Calculated properties

r²SCAN gives TiCrN (P3m1, #156) (on the lattice of TiWN) (remark: doubtful) a mean density of states in a window of roughly ±0.2 eV centred on EF of 0.482 states/eV per atom and an average band velocity magnitude at EF of 3.256 10⁵ m/s.
revTPSS predicts that WIrO₄ (Cmmm, #65) (-2.4% uniaxial strain along [010]) has a mean density of states in a window of roughly ±0.2 eV centred on EF of 0.276 states/eV per atom.
In the lab, ZrN (Fm-3m) shows a shear modulus of 160 GPa, a Young's modulus of 500 GPa (cubic), a C11 of 471 GPa (295 K, neutron scattering) and a C12 of 88 GPa (rock salt). GGA-PBE predicts that rock-salt ZrN (Fm-3m) has a mean density of states in a window of roughly ±0.2 eV centred on EF of 0.335 states/eV per atom, an average band velocity magnitude at EF of 10.22 10⁵ m/s, a Voigt–Reuss–Hill shear modulus of 151.1 GPa, a modulus of elasticity (Hill average) of 377.1 GPa, a c11 of 528.8 GPa and a c12 of 109.5 GPa.
PW91 gives Ta2TiVC4 (C2/m) (+2.4% uniaxial strain along [010], other dimensions held) a mean density of states in a window of roughly ±0.2 eV centred on EF of 0.430 states/eV per atom.
r²SCAN gives Fe₃Co₂Pt (P4/mmm, #123) a mean density of states in a window of roughly ±0.2 eV centred on EF of 0.504 states/eV per atom, a DOS spin polarization near EF of -48.09 % and a highest spin magnetic moment among all atomic sites of 3.120 μ_B.
GGA-PBE predicts that TaTi₂VSi₄ (Pmm2, #25) has a mean density of states in a window of roughly ±0.2 eV centred on EF of 0.580 states/eV per atom.
SCAN gives Pb₂Si₃C₂Ge₃ (R3m, #160) a mean density of states in a window of roughly ±0.2 eV centred on EF of 0.185 states/eV per atom.
GGA-PBE predicts that Hf₂MoN₃ (P3̄m1, #164) (on the lattice of Hf2ZrN3) has a mean density of states in a window of roughly ±0.2 eV centred on EF of 0.479 states/eV per atom.